DFT-PBEsol gives NbRu2Co3 (space group P3m1, #156) a mean atomic volume of 13 A^3/atom.
AM05 predicts that a two-dimensional (2D) nanosheet of Pt3Se4Te2 (both in-plane lattice constants changed by +2%) (remark: doubtful) has a work function Φ of 4.8 eV.
DFT-PBE gives InAl3N4 (space group P3m1) (on the lattice of GaAl3N4) a frequency of the lowest Γ-point optical mode (negative values denote imaginary frequencies) of 87.50 cm-1 and a mean electronic dielectric constant ε∞ of 5.121.
DFT-PBEsol gives In4AlP2Sb3 (space group Imm2) (-1% biaxial strain in the (001) plane) a mean atomic volume of 29 A^3/atom.
DFT-PBEsol gives cubic potassium cadmium trifluoride (at 3 GPa) a calculated lowest direct band-gap energy E_dir of 5.042 eV.
PBE+D3(BJ) predicts that MoSTe (space group R3m, #160) (biaxial ε∥ = +1.5%, (0001) plane) has an a-axis length of 3.372 Å, a lattice parameter c of 18.91 Å, a ρ of 6.837 g/cm^3, a ⟨dNN⟩ of 2.524 Å, a shortest center-to-vertex distance in the Mo coordination polyhedron of 2.430 Å and a longest Mo–X distance (X = first-shell neighbor) of 2.713 Å.
TASK gives ordered Hf0.25Ti0.25Zr0.5O2 (space group I-42m, #121) (remark: doubtful) a directional harmonic mean hole mass ⟨1/mh*⟩⁻¹ of 2.353 m0.
DFT-PBEsol predicts that TaNb2MoCo8 (space group R3m, #160) ((0001) in-plane biaxial strain of +2%, no out-of-plane cell relaxation) (remark: doubtful) has a net magnetic moment μ of 0.1 μB/atom.
DFT-PBE predicts that LaScSe3 (space group P3m1, #156) has a calculated electronic band gap of 1.4 eV.
DFT (LDA) predicts that Ge2C3 (space group R3m, #160) (biaxial ε∥ = -3%, (0001) plane) has an energy relative to the unstrained structure of 27.84 meV atom⁻¹ and a mean in-plane normal stress in the tension-positive convention of -14.64 GPa.
DFT-PBEsol predicts that TiWCN (space group R3m, #160) has a mean atomic volume of 10 A^3/atom.
vdW-DF predicts that Nb3W4Mo (space group Cmm2, #35) (biaxial ε∥ = -2%, (001) plane) has a mean atomic volume of 17 A^3/atom.
DFT-PBEsol gives scandium orthotantalate (space group P-4m2, #115) (at 7.5 GPa) (remark: doubtful) an effective mass of electrons of 0.63 m0.
MEAM (force field) gives MnCo (space group P4/mmm, #123) (biaxial ε∥ = -1%, (110) plane) a mean atomic volume of 11 A^3/atom.
rigid-ion Morse (force field) predicts that ordered Ba0.5Ca0.5TiO3 (space group P4mm, #99) (biaxial ε∥ = -1.5%, (001) plane) (remark: doubtful: it relaxed to a cell whose proportions differ from the given one's by over 8%) has an energy relative to the unstrained structure of 4.581 meV atom⁻¹ and a mean in-plane normal stress in the tension-positive convention of -4.123 GPa.
DFT-r2SCAN predicts that a two-dimensional (2D) nanosheet of ordered W0.5Mo0.5O3 (both in-plane lattice constants changed by -2%) (remark: doubtful) has an ionisation energy of 8.9 eV.
rSCAN gives defect chalcopyrite cadmium selenogallate a directional harmonic mean hole mass ⟨1/mh*⟩⁻¹ of 0.362 m0.
DFT-PBE gives Co3Cu2 (space group P3m1, #156) (biaxial ε∥ = -1%, (0001) plane) an a-axis length of 2.480 Å, a lattice parameter c of 20.93 Å, a ρ of 9.053 g/cm^3, a ⟨dNN⟩ of 2.460 Å, a shortest center-to-vertex distance in the Cu coordination polyhedron of 2.480 Å and a longest Cu–X distance (X = first-shell neighbor) of 2.587 Å.
DFT-PBEsol predicts that AgIn4 (space group P-6m2, #187) (remark: doubtful) has an electronic density of states near the Fermi level (within about 0.2 eV) of 0.341 states/eV per atom.
DFT-PBEsol predicts that Al3P2As (space group C2221) has a ρ of 2.838 g/cm^3, a ⟨dNN⟩ of 2.385 Å, an a-axis length of 5.540 Å, a lattice parameter b of 16.61 Å and a lattice parameter c of 5.540 Å.
MACE-MPA-0 (machine-learned potential) predicts that LaYLu2O6 (space group P-3m1) (remark: without LO-TO splitting) has an ω_max(Γ) of 591 cm-1.
SevenNet-0 (machine-learned potential) predicts that TaNb2Ru3 (space group P4/mmm) (-3.6% biaxial strain in the (100) plane, other dimensions held) has an energy relative to the unstrained structure of 62.26 meV atom⁻¹ and a mean in-plane normal stress in the tension-positive convention of -18.32 GPa.
DFT (LDA) gives β-trisilicon tetranitride (starting from the P63 structure) a mean atomic volume of 10 A^3/atom. In the lab, Si3N4 (P63/m) shows a volume of 10.39 Å³/atom (200 K, diffraction).
DFT (LDA) gives PdIn (space group Pm-3m) an electronic density of states near the Fermi level (within about 0.2 eV) of 0.334 states/eV per atom, a ⟨vF⟩ of 10.30 10⁵ m/s, a Voigt–Reuss–Hill shear modulus of 35.56 GPa, an isotropic Young's modulus in the Voigt–Reuss–Hill (VRH) scheme of 99.13 GPa, a C11 of 176.3 GPa and a C12 of 145.1 GPa.
DFT-PBE gives cubic strontium zirconium trioxide an effective mass of electrons of 0.51 m0.
DFT-PBE predicts that NbTi3Si2Ge2 (space group Pmmm, #47) (remark: doubtful: the k-mesh, or the interpolation on it, may be too coarse) has an electronic density of states near the Fermi level (within about 0.2 eV) of 0.600 states/eV per atom.
DFT-PBEsol gives CdSnO3 (space group R32) (+0.8% biaxial strain in the (11-20) plane) an effective mass of electrons of 0.15 m0.
DFT-r2SCAN gives ordered WGe0.5Si0.5O4 (space group C2/m, #12) an electronic density of states near the Fermi level (within about 0.4 eV) of 0.275 states/eV per atom.
DFT-PBE predicts that CaPb2 (space group P63/mmc, #194) (biaxial ε∥ = -3%, (0001) plane) has an electronic density of states near the Fermi level (within about 0.2 eV) of 0.415 states/eV per atom.
PBE+U predicts that ZnBi2MnO6 (space group R3, #146) has a largest local magnetic moment (spin contribution) of 3.160 Bohr magnetons.
PBE+U gives FeCr3O7 (space group R-3, #148) a largest local magnetic moment (spin contribution) of 4.210 Bohr magnetons.
DFT-PBE gives MnCoPtNi (space group Pmmm, #47) (remark: doubtful) a DOS at EF of 1.264 states/eV per atom.